## hexagonal ReB2 (P63/mmc)
r2SCAN results
G: 291 GPa
Young's modulus E: 686 GPa
experiment: shear modulus 273 GPa (hexagonal ReB2 type, 295 K, resonant ultrasound spectroscopy), Young's modulus 661 GPa (hexagonal ReB2 type, 295 K, resonant ultrasound spectroscopy)

## Bi2NiMnO6 (C2/c)
r2SCAN+U results
G: 71 GPa
Young's modulus E: 182 GPa